{"formula": "PtNi3Al4", "sg": "P4/mmm", "case": "+2.4% biaxial strain in the (001) plane", "xc": "DFT-r2SCAN", "Fermi-level density of states [states/eV per atom]": 0.382}
{"formula": "orthorhombic TaReSi", "sg": "Ima2", "xc": "PET-MAD-S 1.6 (machine-learned potential)", "atomic volume [A^3/atom]": 14.8}
{"formula": "cubic SrB6", "sg": "Pm-3m", "xc": "CHGNet 0.3.0 (machine-learned potential)", "atomic volume [A^3/atom]": 10.6}
{"formula": "monoclinic ordered Ga0.5Al0.5N", "sg": "Cm", "case": "(100)-plane biaxial strain: -3.6%", "xc": "DFT-PBE", "directionally averaged hole effective mass (harmonic mean) [mₑ]": 0.654, "energy difference ΔE with respect to the unstrained lattice [meV atom⁻¹]": 41.42, "⟨σ∥⟩ (tension positive) [GPa]": -17.40}
{"formula": "tetragonal VTiCN", "sg": "P4/mmm", "xc": "DFT-PBE", "DOS within ~0.2 eV of EF [states/eV per atom]": 0.561, "average vF [10⁵ m/s]": 4.673}
{"formula": "monoclinic CoCu", "sg": "P2/m", "xc": "DFT-PBEsol", "minimum distance from Cu to any other atom [Å]": 2.415}
{"formula": "trigonal MnRuCo2Ge2", "sg": "P-3m1", "xc": "DFT-PBE", "a [Å]": 4.075, "c-axis lattice parameter [Å]": 5.294, "density [g/cm^3]": 9.145, "⟨dNN⟩ [Å]": 2.475}
{"formula": "orthorhombic NbRu3O8", "sg": "Cmmm", "case": "at 6 gigapascals", "xc": "DFT-PBE", "atomic volume [A^3/atom]": 10.7}
{"formula": "cubic Lu3InS4", "sg": "Pm-3m", "xc": "SevenNet-0 (machine-learned potential)", "speed of sound (longitudinal, polycrystalline) [km s⁻¹]": 3.656, "transverse wave speed cT in a polycrystalline solid [km s⁻¹]": 1.550, "θD from elastic constants [K]": 190.7}
{"formula": "hexagonal Cd2Bi", "sg": "P6/mmm", "xc": "DFT-PBE", "lowest optical phonon frequency at Γ (imaginary shown as negative) [cm-1]": -38.78}
{"formula": "tetragonal Sr2AlTaO6", "sg": "P4/mmm", "case": "shear strain of +1.2% between the [001] and [100] directions", "xc": "PET-OMat-S (machine-learned potential)", "energy difference ΔE with respect to the unstrained lattice [meV atom⁻¹]": 0.608, "stress in shear [GPa]": 1.314}
{"formula": "rhombohedral ordered GaP0.25As0.75", "sg": "R3m", "xc": "PW91", "calculated electronic band gap [eV]": 0.48, "expt.": "GaP0.25As0.75 (alloy, F-43m): band gap = 1.72 eV (film, photoluminescence)"}
{"formula": "Zr4AlCd", "sg": "P-6m2", "xc": "rSCAN", "remark": "doubtful: it includes the strain energy of another functional's geometry", "formation energy [eV/atom]": -0.24}
{"formula": "monoclinic ordered Ge0.5Si0.5O2", "sg": "C2", "case": "(001)-plane biaxial strain: -0.75%", "xc": "HSE06@PBE", "calculated electronic band gap [eV]": 5.92}
{"formula": "InAl2As3", "sg": "P3m1", "xc": "PET-MAD-S 1.6 (machine-learned potential)", "bulk elastic modulus [GPa]": 64}
{"formula": "LiGaF4", "sg": "P-43m", "xc": "DFT-PBEsol", "bulk elastic modulus [GPa]": 46}
{"formula": "cubic Y4PS3", "sg": "Pm-3m", "xc": "DFT-PBE", "bulk elastic modulus [GPa]": 93}
{"formula": "tetragonal ordered In0.5Ga0.5N", "sg": "P4/mmm", "xc": "DFT-PBEsol", "calculated electronic band gap [eV]": 0.00, "expt.": "In0.5Ga0.5N (alloy, wurtzite, P63mc): band gap = 1.75 eV (film, 295 K, optical absorption)"}
{"formula": "AgCrS2", "sg": "R3m", "xc": "DFT-PBEsol", "atomic volume [A^3/atom]": 17.4, "expt.": "volume = 17.93 Å³/atom (4 K, diffraction)"}
{"formula": "trigonal ZrMoSe3Te", "sg": "P3m1", "case": "(0001)-plane biaxial strain: -2.4%", "xc": "rev-vdW-DF2", "DOS within ~0.2 eV of EF [states/eV per atom]": 0.641, "energy difference ΔE with respect to the unstrained lattice [meV atom⁻¹]": 10.08, "⟨σ∥⟩ (tension positive) [GPa]": -2.848}
{"formula": "trigonal MoSTe", "sg": "P-3m1", "xc": "PBE+D3(BJ)", "atomic volume [A^3/atom]": 20.5}
{"formula": "La2AuZn", "sg": "P4/mmm", "case": "+2.4% biaxial strain in the (001) plane", "xc": "DFT-PBE", "DOS within ~0.2 eV of EF [states/eV per atom]": 0.979, "⟨σ∥⟩ (tension positive) [GPa]": 1.764}
{"formula": "orthorhombic Pb2ZrSnO6", "sg": "Amm2", "case": "(001)-plane biaxial strain: +2%", "xc": "DFT-PBEsol", "average electron effective mass [mₑ]": 0.34}
{"formula": "MgO", "case": "under uniaxial strain of -2.4% in the [111] direction, other dimensions fixed", "xc": "DFT (LDA)", "⟨dNN⟩ [Å]": 2.064, "smallest first-neighbour distance of magnesium [Å]": 2.064, "maximum first-shell bond length around magnesium [Å]": 2.064}
{"formula": "Hg2WO4", "sg": "I4/mmm", "xc": "DFT-PBE", "DOS within ~0.2 eV of EF [states/eV per atom]": 0.341}
{"formula": "In3GaO6", "sg": "R3", "case": "+2.4% uniaxial strain along [0001], other dimensions held", "xc": "HSE06@PBE", "calculated electronic band gap [eV]": 2.49}
{"formula": "SnGeO4", "sg": "Cmmm", "xc": "DFT-PBE", "atomic volume [A^3/atom]": 11.2}
{"formula": "tetragonal GaAl6Sb7", "sg": "I-4m2", "case": "(001)-plane biaxial strain: +1%", "xc": "DFT-PBEsol", "average electron effective mass [mₑ]": 0.14}
{"formula": "tetragonal BaMnO2S", "sg": "P4/mmm", "xc": "RPBE", "atomic volume [A^3/atom]": 16.4}
{"formula": "VSe2", "case": "ultrathin sheet, biaxial in-plane strain ε = +1.5%", "xc": "MACE-MPA-0 (machine-learned potential)", "remark": "not the ground state", "energy difference ΔE with respect to the unstrained lattice [meV atom⁻¹]": 3.431, "mean in-plane 2D stress (positive = tensile) [N/m]": 1.098}
{"formula": "cubic BiI", "sg": "Pm-3m", "xc": "r2SCAN+D3(BJ)", "average vF [10⁵ m/s]": 8.360}
{"formula": "monoclinic ordered Sn1.5Ge1.5N4", "sg": "Pm", "xc": "PET-OMat-S (machine-learned potential)", "remark": "doubtful: the cell isn't fully relaxed", "formation energy [eV/atom]": 0.16}